First-principles data

Calculations on TlCl [Cmcm, #63] with G0W0 with spin-orbit coupling yield a computed band gap of 3.74 eV. In the lab, TlCl (Pm-3m) shows a band gap of 3.2 eV (single crystal, luminescence excitation spectra).

Calculations on LiBaSb [Pnma, #62] with HSE06 hybrid DFT yield a computed band gap of 1.03 eV.

With HSE06 hybrid DFT, we obtain for KAsH<sub>2</sub> [Imm2, #44] a computed band gap of 2.49 eV.

Calculations on 2H-WSe<sub>2</sub> with HSE06 hybrid DFT yield a computed band gap of 1.46 eV. Experimentally, it has a band gap of 1.2 eV (2H, bulk, indirect).